Calculated properties

| formula | symmetry | system | method | remark | atomic volume [Å³/atom] | observed |
|---|---|---|---|---|---|---|
| CaMgS2 | #123 | +2.4% biaxial strain in the (001) plane | r2SCAN+D4 | - | 21.2 | - |
| BaSr2CaTe4 | #10 | +0.5% biaxial strain in the (100) plane | DFT-r2SCAN | - | 38.3 | - |
| Cd5Se3Te2 | #160 | - | bond-order (force field) | - | 30.0 | - |
| CsAgSiF6 | #149 | - | PET-MAD-S 1.6 (machine-learned potential) | - | 18.9 | - |
| CsKSb2SSe3 | #1 | -0.75% biaxial strain in the (001) plane | DFT-PBEsol | - | 35.0 | - |
| Al3PSb2 | #156 | -1.6% uniaxial strain along [0001] | DFT-PBEsol | - | 26.0 | - |
| CsLuScF7 | #38 | - | DFT-PBEsol | - | 15.7 | - |
| ZrHf2SSe5 | P3m1 | -1.5% uniaxial strain along [11-20] | rVV10 | - | 25.1 | - |
| InAl3As4 | #121 | - | DFT-PBEsol | doubtful: two programs disagree under PBEsol | 24.0 | - |
| Ga4PAs3 | #115 | - | PET-OMat-S (machine-learned potential) | - | 23.0 | - |
| Sr3CaS2O2 | #65 | - | MACE-MPA-0+D3(BJ) (machine-learned potential) | - | 21.5 | - |
| SiGe | R-3m | -1.5% biaxial strain in the (0001) plane | MACE-MPA-0 (machine-learned potential) | - | 21.2 | - |
| Ir2AlGa | #225 | - | PET-OMat-S (machine-learned potential) | - | 14.0 | - |
| Al6P5As | #115 | +1.6% uniaxial strain along [001] | WC | - | 21.0 | - |
| SrCu4Ag | #216 | - | DFT-r2SCAN | - | 16.0 | - |
| TaNb3C2P2 | P3m1 | - | r2SCAN+SOC | - | 13.6 | - |
| CoTe5 | #10 | at 1 GPa | DFT (LDA) | - | 26.9 | - |
| Zr2SSe2Te | #8 | - | HSE06+D3(BJ) | - | 24.6 | - |
| Sr3Sc2O6 | #139 | +2.4% biaxial strain in the (001) plane | vdW-DF3-opt1 | - | 15.3 | - |
| cristobalite-type boron phosphate | #82 | - | vdW-DF3-opt1 | - | 10.4 | volume = 10.38 Å³/atom (diffraction) |
| Sn7C | #215 | - | HSEsol | - | 28.6 | - |
| Pt3VSe2Te6 | #156 | - | rVV10 | - | 26.0 | - |
| InAlSTe | #6 | +1% biaxial strain in the (001) plane | DFT-PBEsol | - | 25.9 | - |
| Zn3InAlS6 | #160 | - | HSE06+D3(BJ) | - | 19.7 | - |
| Pt4NbW3 | I4/mmm | - | DFT-HSE06 | - | 15.3 | - |
| Nb5Ag | #123 | - | DFT-PBEsol | - | 17.5 | - |
| CeSnO4 | P4/mmm | -3% biaxial strain in the (001) plane | HISS | - | 11.3 | - |
| MgHfAsP | #10 | - | r2SCAN+SOC | - | 19.6 | - |
| TaW2N3 | #123 | - | optB86b-vdW | - | 11.9 | - |
| InAlPSb | Pmm2 | - | r2SCAN+D4 | - | 26.9 | - |
| CsSrCO3F | #187 | +1.5% biaxial strain in the (11-20) plane | PBEsol+D3(BJ) | - | 17.1 | - |
| YLu5WO12 | #1 | - | PET-OMAD-S (machine-learned potential) | - | 13.0 | - |